1. NbLi₂F₆(101̄1) [P3̄1m, #162], 12.5 Å thick film: SOGGA density of states within about 0.2 eV of the Fermi energy 1.315 states/eV per atom
2. Bi3SbSTe5 [Cm], neutral Te vacancy (site 1 of 5), 30-atom cell, from the pure elements: rVV10 ΔE_f 1.59 eV
3. MgNi2Si2 [I4/mmm], (100) surface, 7.6 Å film: HSE12s density of states within about 0.2 eV of the Fermi energy 0.403 states/eV per atom
4. BiPtSb(001) [P2₁3, #198], 6.6 Å thick film: r2SCAN specific surface energy 0.67 J m-2
5. Sn₂SrTe₃(112̄0) [P3̄m1, #164], 11.3 Å thick film: LDA electron affinity (EA) 3.87 eV
6. CoAuSn6 [R-3], (10-10) surface, 9.1 Å film: HSE06 (remark: doubtful: it includes the strain energy of another functional's geometry) specific surface energy 0.45 J m-2
7. Ge₂VF₈ [C2/m, #12], neutral point defect v(F) (next to 1 Ge), 33 atoms per supercell: rVV10 net spin magnetic moment per cell 4 μB, maximum atom-resolved spin moment 1.135 μB
8. IrScY(101̄0) [P6̄2m, #189], 18.3 Å thick film: MACE-MPA-0 (machine-learned potential) specific surface energy 1.08 J m-2
9. AgCaSb(010) [Pnma, #62], 4.6 Å thick film: PBEsol specific surface energy 0.82 J m-2
10. Sr5CaZn4 [P4/mmm]: MS-PBEl calculated energy gap 0.00 eV
11. FeCa₃N₃(110) [Cmcm, #63], 12.8 Å thick film: r2SCAN magnetic moment 0.43 μB per atom
12. Ni₁₂Mn₃Ta [P4/mmm, #123]: MACE-MPA-0 (machine-learned potential) ΔE_f -0.19 eV per atom
13. InBiTe [Pnma]: r2SCAN lattice parameter along the a axis 17.53 Å, unit-cell edge length b 4.425 Å, lattice parameter c 5.617 Å
14. L12 Ir₃Ti [Pm3̄m, #221]: r2SCAN lattice parameter along the a axis 3.857 Å, D_calc 18.07 g/cm^3, mean nearest-neighbor separation 2.728 Å, average distance from Ir to its 12 nearest neighbors 2.728 Å; vs experiment: a = 3.858 Å (diffraction)
15. SnCsF₂Br [Cm, #8]: PBEsol lattice parameter along the a axis 7.022 Å, unit-cell edge length b 7.132 Å, lattice parameter c 6.021 Å, D_calc 4.130 g/cm^3, mean nearest-neighbor separation 2.410 Å, conventional unit cell angle β 99.83 °
16. Mo₂SeTe₃ [P2/m, #10], two-dimensional (2D) nanosheet, 2-layer: r2SCAN+rVV10 mean nearest-neighbor separation 2.626 Å, thickness between the outermost atoms 10.82 Å, average spacing between neighboring layers 7.111 Å